{"compound": "Sc2NiPtP2", "space_group": "Pmc2_1", "method": "r2SCAN meta-GGA", "density [g/cc]": 7.58, "energy above the convex hull of competing phases [meV per atom]": -4, "atomisation energy per atom [eV/atom]": 5.52, "D(E_F) [per eV per atom]": 0.046}
{"compound": "LuTeBr", "space_group": "P4/mmm", "method": "r²SCAN+rVV10", "formation energy from the elements [eV/atom]": -1.64}
{"compound": "TiCoAs", "space_group": "Pnma", "method": "r2SCAN meta-GGA", "density [g/cc]": 7.57, "atomisation energy per atom [eV/atom]": 4.86, "D(E_F) [per eV per atom]": 0.19}
{"compound": "VRuP", "space_group": "F-43m", "method": "r2SCAN meta-GGA", "formation energy from the elements [eV/atom]": -0.63}
{"compound": "BaMnGe", "space_group": "P4/nmm", "measured": "ordered moment = 3.7 μB (powder, for Mn, neutron diffraction)", "method": "r2SCAN meta-GGA", "largest atomic magnetic moment [μB]": 4.09, "saturation magnetization [T]": 0.00, "absolute spin polarisation at the Fermi level [%]": 0.0, "E(lowest non-FM order) − E(FM) [meV per magnetic atom]": -233}
{"compound": "KMnPO4·H2O", "space_group": "Pmn21", "method": "r²SCAN+U+rVV10", "theoretical bandgap energy [eV]": 4.03}
{"compound": "Ra(IO3)2", "space_group": "C2/c", "method": "DFT (PBE)", "cell volume per atom [Å³/atom]": 20.9}
{"compound": "Cs2TiCl4", "space_group": "Cmcm", "method": "r2SCAN meta-GGA", "density [g/cc]": 3.31, "energy above the convex hull of competing phases [meV per atom]": 23, "atomisation energy per atom [eV/atom]": 3.71}